Simulation summary

Crystal	Case	Functional	Cell volume per atom [Å³ per atom]	expt.
corundum-type Ga₂O₃	ε_biax = -3% in the (0001) plane	GFN1-xTB (tight binding)	10.0	unstrained Ga2O3 (C2/m): volume = 10.44 Å³/atom (273 K, diffraction)